Simulation summary

When Bi2Nb3S6 [P63/mcm] is calculated with r²SCAN+rVV10, the formation enthalpy is -1.07 eV atom⁻¹.
We ran DFT (r2SCAN) on a (001) slab of Zr6ZnIn5 [Cmmm] and found that its surface energy σ is 1.85 J m⁻².
When Tl2TeS4 [C2/m] is calculated with DD-r²SCANH with spin-orbit coupling, the calculated E_gap is 1.04 eV.
When MnI2 [P-3m1] (scheme: MBD-FI, parts: layers) is calculated with HSE06 without dispersion (on r²SCAN+rVV10's structures), the exfoliation energy (HSE06, no vdW correction) is -1.3 meV/Å^2.
When Ti7TaN8 [Fm-3m] is calculated with the RPA on the rivals' mixture (on r²SCAN's orbitals), the RPA energy relative to competing phases is 16 meV/atom.
When a (101) slab of Ag2BeGeS4 [I-4] is calculated with DFT (r2SCAN), the surface energy σ is 0.46 J m⁻².
We ran a search for hops corrected in HSE06 (with a learned potential, which alone relaxed some or all structures) on SrGe4O9 [P321] (remark: here with no correction for the supercell's size) and found that its HSE06 diffusion barrier for interstitial copper along the most favourable path is 1.128 eV.
When a (01-12) slab of SrNi4O8 [R-3m] is calculated with r²SCAN+U, the surface energy σ is 0.84 J m⁻².
We ran RPBE on a (011) slab of Sm3Cu4Sn4 [Immm] (slab: large) and found that its RPBE adsorption energy of H is -0.05 eV, its RPBE adsorption energy of O is -0.67 eV and its ΔE_H* − ΔE_O* (RPBE) is 0.62 eV.
When a (10-1) slab of Y7GaCr8Te8O48 [P-1] is calculated with r²SCAN+U (remark: may be polar), the surface energy σ is 1.26 J m⁻².
We ran DFT (r2SCAN) on CeRhZn2 [Cmcm] and found that its average volume per atom is 18.5 A^3/atom.
We ran r²SCAN+rVV10 on Cu2HgO4 [I41/a] and found that its compression modulus is 149 GPa.
When NaMgAs [P4/nmm] is calculated with DFT (r2SCAN), the D_calc is 2.96 g cm⁻³, the decomposition energy (negative if stable) is -96 meV/atom and the atomisation energy per atom is 2.68 eV atom⁻¹.
We ran r²SCAN+U+rVV10 on MnV2O5 [Cmcm] and found that its calculated E_gap is 2.01 eV.
When Ba5Ge2N6 [P212121] is calculated with DFT (r2SCAN), the magnetization M is 0.00 μB/atom.
We ran DFT (PBEsol) on Ti6IrGa [Pm-3] and found that its D_calc is 7.39 g cm⁻³, its decomposition energy (negative if stable) is 13 meV/atom and its N(E_F) is 1.56 per eV per atom.
We ran r²SCAN+rVV10 on a (100) slab of Bi3InS6 [P21/m] and found that its surface energy σ is 0.26 J m⁻².
We ran DFT (r2SCAN) on Sr2Zr7O16 [R-3] and found that its D_calc is 5.57 g cm⁻³, its decomposition energy (negative if stable) is -5 meV/atom and its atomisation energy per atom is 7.24 eV atom⁻¹.
We ran DFT (r2SCAN) on a (111) slab of Mn2Ir [Cmmm] and found that its surface energy σ is 2.32 J m⁻².
When Bi2Se2S [R-3m] is calculated with r²SCAN, over all directions, the CBM effective mass is 0.17 m₀.
We ran hybrid DFT (HSE06) on pyrochlore Sc2Si2O7 [Fd-3m] and found that its calculated E_gap is 5.70 eV.
When Cu_i in Mg2Ge2As3P [C2] is calculated with r²SCAN, against HSE06's band edges, the donor ionization energy ΔE_D from the conduction band edge is 0.21 eV, the acceptor ionisation energy (E_A − E_V) is 1.56 eV and the ionization energy of the deepest defect level, measured from the nearer band edge is 0.21 eV.
We ran r²SCAN+U on Mn5VO8 [C2/m] and found that its D_calc is 4.65 g cm⁻³ and its decomposition energy (negative if stable) is -4 meV/atom.
We ran DFT (r2SCAN) on Pb2Mg(BO3)2 [C2/c] and found that its D_calc is 7.03 g cm⁻³, its decomposition energy (negative if stable) is 30 meV/atom and its atomisation energy per atom is 5.56 eV atom⁻¹.
When BiInSe3 [Pnma] is calculated with r²SCAN+rVV10, the calculated E_gap is 1.38 eV. Experimentally, BiInSe3 (alloy, R-3m) has a band gap of 0.85 eV (film, optical).
We ran DFT (r2SCAN) on the (021) surface of Sr8Zr7RuO24 [P-1] and found that its surface energy σ is 1.35 J m⁻².
When a (100) slab of NdRh2P2 [P4/nmm] is calculated with DFT (r2SCAN), the surface energy σ is 1.12 J m⁻².
When Lu_Ta in M-type LuTaO4 is calculated with the study of a defect (r²SCAN, against HSE06's band edges, with one trapped carrier's self-interaction removed), the defect formation energy (DFE) with E_F at the center of the band gap, under defect-favoring growth conditions is 0.27 eV.
When a (301) slab of Ni4Pt5 [I4/mmm] is calculated with RPBE, the RPBE-calculated adsorption energy E_ads for CO is -1.59 eV.
We ran DFT (r2SCAN) on a (101) slab of TiCdAl2 [P4/mmm] and found that its surface energy σ is 1.56 J m⁻².
We ran DFT (r2SCAN) on TlAg7(P2O7)4 [P1] (remark: the magnetic order is undecided) and found that its magnetization M is 0.05 μB/atom.
We ran r²SCAN+rVV10 on a (110) slab of Pb5Bi3 [I4/mcm] (remark: perhaps lowered by a distortion) and found that its surface energy σ is 0.47 J m⁻².